Calculated properties

We ran LDA on CClN in I4mm and found that its computed band-gap energy is 5.42 eV. We ran HLE17 on monoclinic tetrathiafulvalene (C₆H₄S₄) (at 2 GPa) and found that its computed band-gap energy is 1.62 eV. We ran HSE06 on monoclinic Cd₅BeS₃Te₃ in #8 (-3.6% biaxial strain in the (001) plane) and found that its computed band-gap energy is 1.54 eV. We ran LDA on orthorhombic WSi₂ in #62 and found that its computed band-gap energy is 0.00 eV. In experiments on WSi2 (hexagonal, P6222), the band gap is 0.4 eV (film, resistivity vs temperature). We ran BLYP on C15 ZrZn₂ and found that its computed band-gap energy is 0.00 eV. When it is measured, the band gap is 0 eV (a metal, no gap). When orthorhombic NbMoSe₄ in #35 is calculated with vdW-DF-cx, the computed band-gap energy is 0.00 eV. When monoclinic RuAsSe in #4 (+3% biaxial strain in the (001) plane, other dimensions held) is calculated with HSE06, the computed band-gap energy is 1.71 eV. When 1T-VS₂ (-1% biaxial strain in the (10-10) plane) is calculated with rev-vdW-DF2, the computed band-gap energy is 0.00 eV. When monoclinic AgAuSnO₂ in #15 is calculated with B1WC, the computed band-gap energy is 1.51 eV. We ran HSE06 on orthorhombic Nb₅Sn in #65 and found that its computed band-gap energy is 0.00 eV. We ran LDA on K2BiSbO4 in C2 and found that its computed band-gap energy is 1.67 eV. When A-type Lu₂O₃ in #164 is calculated with HSE06, the computed band-gap energy is 5.60 eV. As measured, Lu2O3 (cubic, Ia-3) has a band gap of 5.8 eV. We ran HSE06 on monoclinic Rb₄CuAu₃O₈ in #8 (at 1 GPa) (remark: doubtful: two programs disagree under PBEsol) and found that its computed band-gap energy is 2.46 eV. When palmierite-type Sr₃V₂O₈ (+1.5% biaxial strain in the (0001) plane) is calculated with r2SCAN, the computed band-gap energy is 4.03 eV. As measured, unstrained Sr3V2O8 (rhombohedral, R-3m) has an optical gap of 3.85 eV (fundamental absorption boundary, optical absorption). When C14H16Cl2N2O6 in P-1 (at 8 GPa) is calculated with B1WC, the computed band-gap energy is 2.38 eV. When tetragonal Cs₂CrF₄ in #139 is calculated with HSE06 (remark: not the ground state), the computed band-gap energy is 3.33 eV.